Calculated properties

hexagonal Fe$_{2}$SiSn (P-6m2) by PBEsol → mass per unit volume 7.382 g/cm^3, average nearest-neighbour interatomic distance 2.401 Å, a 5.102 Å, cell parameter along the c axis 7.738 Å, average distance from Sn to its 6 nearest neighbors 2.545 Å
rhombohedral C$_{2}$TaY (R-3m), (10-10) surface plane, film thickness 4.7 Å by LDA → surface energy σ 3.7 J/m²
orthorhombic Si$_{2}$TiZr (Pmc2$_{1}$), $\mathrm{As_{Si}}$ (next to 2 Si, 3 Ti and 4 Zr), on 1 of 16 sublattice sites by PBEsol → substitution energy 0.2 eV
bcc indium, (001) surface plane, film thickness 5.6 Å by r²SCAN → surface energy σ 0.4 J/m²; vs experimental value: In (I4/mmm): mean surface energy 0.63 J/m² (generally measured just below melting point)
monoclinic CN$_{3}$Zr$_{4}$ (C2/m), neutral $\mathrm{V_{Zr}}$ (next to 2 C and 4 N), supercell size: 32 atoms by r²SCAN → average outward breathing displacement of the defect's nearest neighbours 0.105 Å, maximum host-atom displacement 0.140 Å
L12 NiPt3 (Pm-3m) by LDA (remark: not the ground state; doubtful: it includes the strain energy of another functional's geometry) → mixing energy relative to Ni and Pt in the Fm-3m structure -55.21 meV/atom
CuAu-ordered AlAs$_{2}$Ga by HSE06 (remark: doubtful: it includes the strain energy of another functional's geometry) → formation energy referenced to the F-43m phases of GaAs and AlAs 1.752 meV/atom
CoO$_{2}$Pd delafossite, (11-20) surface plane, film thickness 4.2 Å by LDA → work function 5.1 eV; vs experimental value: CoO2Pd (R-3m): work function 7.8 eV (single crystal, (0001) face, scanning tunnelling microscopy)